{"formula": "delafossite CuAlO2", "sg": "R-3m", "xc": "TPSS", "remark": "doubtful", "hole effective mass m_h* harmonically averaged over directions [m0]": 2.499, "measured": "hole mass = 0.6 m_e (delafossite 3R, single crystal, in the basal plane, 300 K, ARPES)"}
{"formula": "In2AlGaSe6", "sg": "R3m", "case": "1 + 1 superlattice", "xc": "rev-vdW-DF2", "hole effective mass m_h* harmonically averaged over directions [m0]": 0.691}
{"formula": "Ir2TeSeF2", "sg": "P3m1, No. 156", "case": "superlattice with 1/1 periodicity", "xc": "rev-vdW-DF2", "hole effective mass m_h* harmonically averaged over directions [m0]": 0.525}
{"formula": "Ga2In2P2AsSb", "sg": "C2, No. 5", "case": "superlattice with 3/3 periodicity", "xc": "PBEsol", "remark": "doubtful: the gap is so narrow that the bands may be inverted", "hole effective mass m_h* harmonically averaged over directions [m0]": 0.060}
{"formula": "BaSrO4", "sg": "P-1", "case": "2 + 2 superlattice", "xc": "r2SCAN", "remark": "doubtful", "hole effective mass m_h* harmonically averaged over directions [m0]": 3.044}
{"formula": "La2SrBaN2O2", "sg": "R3m, No. 160", "case": "superlattice with 1/1 periodicity", "xc": "PBEsol", "hole effective mass m_h* harmonically averaged over directions [m0]": 1.496}
{"formula": "ordered Si0.5Ge0.5S2", "sg": "P-3m1, No. 164", "case": "superlattice with 1/1 periodicity", "xc": "TM", "hole effective mass m_h* harmonically averaged over directions [m0]": 0.523}
{"formula": "LaCsS2", "sg": "R-3m, No. 166", "xc": "HSE06", "remark": "doubtful", "hole effective mass m_h* harmonically averaged over directions [m0]": 0.740}
{"formula": "Ba2KCsSb2", "sg": "P-6m2, No. 187", "case": "superlattice with 2/2 periodicity", "xc": "r2SCAN", "hole effective mass m_h* harmonically averaged over directions [m0]": 0.202, "Hill shear modulus [GPa]": 14.52, "Young's modulus (Voigt–Reuss–Hill average) [GPa]": 36.01, "VRH Poisson's ratio": 0.240, "longitudinal sound velocity v_l (polycrystalline) [km s⁻¹]": 3.013, "transverse wave speed c_T in a polycrystalline solid [km s⁻¹]": 1.763}
{"formula": "ZrHfPb2O6", "sg": "Amm2, No. 38", "case": "superlattice with 1/1 periodicity", "xc": "vdW-DF-C09", "hole effective mass m_h* harmonically averaged over directions [m0]": 0.583}
{"formula": "SnSrN2", "sg": "I-42d, No. 122", "xc": "HSE06", "hole effective mass m_h* harmonically averaged over directions [m0]": 0.814}
{"formula": "K6OS2", "sg": "P-3m1, No. 164", "xc": "HSE06", "hole effective mass m_h* harmonically averaged over directions [m0]": 1.443, "median photon energy of the optical transitions [eV]": 7.322}
{"formula": "Au2YLaO4", "sg": "P-3m1, No. 164", "case": "superlattice with 1/1 periodicity", "xc": "PBEsol", "remark": "doubtful", "hole effective mass m_h* harmonically averaged over directions [m0]": 1.261}
{"formula": "Ga4Se4TeS", "sg": "Imm2, No. 44", "case": "superlattice with 1/1 periodicity", "xc": "PBEsol", "hole effective mass m_h* harmonically averaged over directions [m0]": 0.395, "Hill shear modulus [GPa]": 15.20, "Young's modulus (Voigt–Reuss–Hill average) [GPa]": 37.91, "ω_max(Γ) of the simulation cell [cm⁻¹]": 380.5, "median photon energy of the optical transitions [eV]": 4.868, "VRH Poisson's ratio": 0.247}
{"formula": "ZnRbP", "sg": "P6_3/mmc, No. 194", "xc": "rMS-RPBEl", "hole effective mass m_h* harmonically averaged over directions [m0]": 0.195}
{"formula": "NbGaO4", "sg": "P2/c, No. 13", "xc": "PBEsol", "remark": "doubtful", "hole effective mass m_h* harmonically averaged over directions [m0]": 2.086}